First-principles data

C₄H₁₆Cl₆N₂Pt (Immm), -0.8% uniaxial strain along [100] | r²SCAN+rVV10 | volume: 13.1 Å³ per atom
Hf₃Sb₄ (I4/mmm) | DFT-PBEsol | volume: 22.2 Å³ per atom
Mg₇MnO₈ (P4/mmm), -0.5% uniaxial strain along [110] | DFT-r2SCAN | volume: 9.5 Å³ per atom
Ba2Mn2Rh2As3P (C2) | DFT-PBEsol | volume: 19.9 Å³ per atom
CrFe3Te4 (P-43m) | DFT-r2SCAN (remark: doubtful) | volume: 25.6 Å³ per atom
Sc₃RuIr₂Ga₃ (P-62m) | DFT-PBEsol | volume: 16.2 Å³ per atom
Tl₂LiMnH₆ (P-3m1), at 6 GPa | DFT-PBEsol | volume: 9.6 Å³ per atom
Ti3Ru2NiGa2Al (Amm2) | DFT-r2SCAN | volume: 14.6 Å³ per atom
ZnCdSeTe (P3m1) | DFT-PBEsol | volume: 28.1 Å³ per atom
Mg₄Zn₃CdSe₈ (C2), +3% uniaxial strain along [001] | DFT-PBEsol | volume: 25.1 Å³ per atom
MnRh (Pm-3m) | PET-OMat-S (machine-learned potential) | volume: 13.9 Å³ per atom [observed: volume = 14.10 Å³/atom (diffraction)]
Sn₄PbTe₅ (I4/m) | PET-OMAD-S (machine-learned potential) | volume: 31.5 Å³ per atom
AgSbTe₂ (Amm2) | DFT-PBEsol | volume: 26.6 Å³ per atom [observed: AgSbTe2 (P4/mmm): volume = 27.91 Å³/atom (293 K, diffraction)]
Ba2Mg4Au2ZnCd (P4mm) | r²SCAN+rVV10 | volume: 25.9 Å³ per atom
Co₈Pt (I4/mmm) | DFT-PBEsol | volume: 11.0 Å³ per atom
YCdAl₄ (F-43m) | SevenNet-0 (machine-learned potential) | volume: 19.8 Å³ per atom
Ga₃AlNP₃ (Amm2) | DFT-PBEsol | volume: 17.5 Å³ per atom
Ca₃Mg₆Sb₂PAs₃ (P31m) | DFT-r2SCAN | volume: 24.7 Å³ per atom
FeCo₃Zn₄ (P4/mmm), +3% biaxial strain in the (001) plane | DFT-PBEsol | volume: 11.7 Å³ per atom
δ-WC | HISS | volume: 10.2 Å³ per atom [observed: volume = 10.38 Å³/atom (300 K, diffraction)]
Co₂PtNi₃ (P3m1), -3.6% biaxial strain in the (0001) plane | WC | volume: 11.0 Å³ per atom
Cs₂KVI₆ (Fm-3m) | MACE-MPA-0 (machine-learned potential) | volume: 47.8 Å³ per atom
Rb₂VI₅Br (I4mm) | SevenNet-0 (machine-learned potential) (remark: doubtful: it relaxed to a cell whose proportions differ from the given one's by over 8%) | volume: 42.6 Å³ per atom
Bi₂Ge₃O₉ (P6₃/m) | PET-OMAD-S+D3(BJ) (machine-learned potential) | volume: 14.4 Å³ per atom [observed: volume = 14.86 Å³/atom (diffraction)]
Sr2SbTaO6 (R-3), at 6 GPa | DFT-r2SCAN | volume: 13.8 Å³ per atom
C₃H₃N₃S₃ (P-1), at 2 GPa | rVV10 | volume: 12.1 Å³ per atom [observed: C3H3N3S3 (P-1) at ambient pressure: volume = 13.54 Å³/atom (173 K, diffraction)]
Li₂TaO₃ (C2/c) | DFT-r2SCAN | volume: 9.1 Å³ per atom
Cs4Au2PBi (Amm2) | PET-OMat-S+D3(BJ) (machine-learned potential) | volume: 38.8 Å³ per atom
Ru₅Cu₂Ni (R-3m) | DFT-r2SCAN | volume: 12.9 Å³ per atom
FeNiP (P-62m) | DFT-PBEsol | volume: 10.6 Å³ per atom
scheelite ErAsO₄ | DFT-PBEsol | volume: 11.4 Å³ per atom
HfTiAsP (P63mc) | DFT-HSE06 | volume: 17.3 Å³ per atom